Crystal; Space group; System; Functional; Remark; Result; experiment
CsNa4CuO2Se; P4/mmm; -; mBEEF; -; ΔEf -1.13 eV/atom; -
Sr3CuAg2As3; R32, #155; -; PET-OMat-S (machine-learned potential); without LO-TO splitting; highest Γ-point phonon frequency 208 cm⁻¹; -
2H-stannic sulfide; -; (10-10) plane strained biaxially by +1.6%, remaining dimensions unchanged; rVV10; without LO-TO splitting; highest Γ-point phonon frequency 309 cm⁻¹; unstrained SnS2 (P-3m1): highest zone-centre phonon = 339 cm⁻¹ (single crystal, room-temperature far-infrared reflectivity)
ordered In0.2Al0.8P0.6As0.4; R3m, #160; at 4.5 GPa; r2SCAN; without LO-TO splitting; highest Γ-point phonon frequency 490 cm⁻¹; -
VAu3; P4/mmm; -; HSE06; "not the ground state; doubtful"; B0 163 GPa; -
delafossite silver indium oxide; -; uniaxial strain ε = -1.2% along [1-100]; r2SCAN; -; "strain energy per atom 0.944 meV/atom; axial stress under uniaxial loading (tensile positive) -1.704 GPa"; -
Lu2InSn3O6; C2/m, #12; biaxial ε∥ = -3%, (010) plane; HSE06; -; mean atomic volume 15.9 Å³ per atom; -
NbTe4 (niobium tetratelluride); P4/mcc, #124; -; r2SCAN; -; "ρ_calc 6.608 g/cm³; avg. NN distance rNN 2.899 Å; lattice parameter a 6.611 Å; unit-cell edge length c 6.938 Å; average nearest-neighbor distance at the 8-coordinate Nb site 2.899 Å"; a = 6.503, c = 6.833 Å (X-ray diffraction)
Sc3AlSi2; Immm; +3.38% shear strain between [100] and [010]; PBEsol; without LO-TO splitting; highest Γ-point phonon frequency 391 cm⁻¹; -
Ba3Sc2Cu2O5Se2; I4/mmm, #139; -; HSE06; -; "ρ_calc 5.926 g/cm³; avg. NN distance rNN 2.342 Å; lattice parameter a 4.172 Å; unit-cell edge length c 27.91 Å; average nearest-neighbor distance at the 4-coordinate Se site 2.533 Å"; a = 4.181, c = 27.713 Å (layered 32522 type, powder XRD)
HfNi5; F-43m, #216; -; LDA; -; "N(E) within ~0.2 eV of EF 1.125 states/eV per atom; maximum site-projected spin moment 0.000 μB"; -
GaAlN2; R-3m; at 8 GPa; HSE06; -; mean atomic volume 8.5 Å³ per atom; -
fluorite-type tin(IV) oxide; -; -; r2SCAN; -; total energy with respect to the Cc structure -194.7 meV/atom; -
W2TiMoTe8; P-6m2, #187; -; LDA; -; N(E) within ~0.4 eV of EF 0.310 states/eV per atom; -
Li2O; Pnma; -0.8% uniaxial strain along [100]; PBEsol; without LO-TO splitting; highest Γ-point phonon frequency 671 cm⁻¹; unstrained Li2O (antifluorite, Fm-3m): highest zone-centre phonon = 520 cm⁻¹ (powder, Raman spectroscopy)
CsMgZnBO3Br2; R3; -; r2SCAN; -; theoretical minimum vertical band gap 4.817 eV; -
2H-molybdenum(IV) telluride; -; -; rVV10; -; mean atomic volume 26.6 Å³ per atom; volume = 24.96 Å³/atom (diffraction)
Zr6BSi2; P-62m, #189; -; MACE-MPA-0 (machine-learned potential); -; mean atomic volume 18.4 Å³ per atom; -
CuAlS2 (copper aluminium disulphide); P63/mmc, #194; -; r²SCAN+D3(BJ)-ATM; -; mean atomic volume 18.3 Å³ per atom; CuAlS2 (I-42d): volume = 18.57 Å³/atom (diffraction)
Mg2NiAu3; R-3m, #166; -; TM; -; mean atomic volume 17.2 Å³ per atom; -
MgSc2Pd3; P4/mmm, #123; uniaxially strained by +3.6% along [110], zero transverse strain; HSE06; without LO-TO splitting; highest Γ-point phonon frequency 266 cm⁻¹; -
Sc2S; P4/nmm, #129; -; HSE06; without LO-TO splitting; highest Γ-point phonon frequency 351 cm⁻¹; -
CaZn2SiGe; Cmcm, #63; -; optB88-vdW; doubtful: it includes the strain energy of another functional's geometry; ΔEf -0.31 eV/atom; -
Sr2SeH2; I4/mmm, #139; -; BEEF-vdW; -; ΔEf -1.15 eV/atom; -